Computed values

crystal	symmetry	case	lab value	method	calculated smallest direct gap [eV]
KO4Br	I41/a	(001) surface, 13.0 Å film	-	HSE06@PBE	5.196
rh-In2O3	-	-	In2O3 (bixbyite, Ia-3): optical gap = 3.71 eV	hybrid DFT (HSE06)	2.735
trigonal Cd2MgO3(11-20) surface	P3m1	8.7 Å thick film	-	hybrid DFT (HSE06)	2.213
rhombohedral ordered Mg0.5Zn0.5Se(11-20) surface	R3m	4.1 Å thick film	-	HSE06@PBE	3.647
monoclinic AlIn2Cu3O6(100) surface	C2/m	21.4 Å thick film	-	DFT (PBE)	0.175
monoclinic ZrHf2S2Se4	Cm	atomically thin sheet, 2 monolayers	-	PBE0@PBE	2.126
orthorhombic SiO2(110) surface	C2221	13.1 Å thick film	bulk SiO2 (P42/mnm): optical gap = 8.75 eV (single crystal, 290 K, optical absorption threshold)	HSE06@PBE	3.990
orthorhombic Al2InSb3(100) surface	Imm2	4.4 Å thick film	-	DFT (PBEsol)	1.371
orthorhombic ZnHgCdTe3	Imm2	-	-	HSE06@PBE	0.846
trigonal HfSSe	P-3m1	-	-	HSE03	2.116
orthorhombic ordered In0.5Ga0.5S	Pmn21	-	-	HSEsol	2.558
tetragonal NaRbHI(110) surface	P4mm	9.2 Å thick film	-	HSE06@PBE	4.249
monoclinic ordered InTe0.5Se0.5	Cm	atomically thin sheet, 2 monolayers	-	HSE06@PBE	1.496
Bi2Te3	R-3m	sheet, 3 layers	bulk Bi2Te3 (R-3m): smallest direct gap = 0.18 eV	HSE06@PBE	0.720
wurtzite InP	-	-	InP (P63mc): band gap = 1.42 eV (nanostructure, 300 K, photoluminescence)	HSE06@PBE	1.171
CsCl	-	(001) slab, ≈14 Å thick, Cs → Ag substitution at the outermost Cs sites	-	hybrid DFT (HSE06)	3.764